Calculated properties

SnGe3 [R3m]; PET-OMat-S (machine-learned potential); volume 27.1 Å³ per atom
tetragonal Si2Tc2Th [I4/mmm], +1.6% biaxial strain in the (001) plane, indexed on the ordered cell; BLYP; density of states within about 0.4 eV of the Fermi level 0.855 states/eV per atom
SiTi, (001)-oriented film, around 10 angstroms thick, outermost silicon swapped out for carbon; LDA; work function 3.45 eV
rhombohedral Bi2Se3 [R-3m], free-standing 2D crystal, layer count 2; r²SCAN+D3(BJ); theoretical smallest direct gap 0.855 eV [expt.: Bi2Se3 (tetradymite-type, 6 quintuple layers, R-3m): optical gap 0.5 eV (few layers, film, 6 layers, optical absorption)]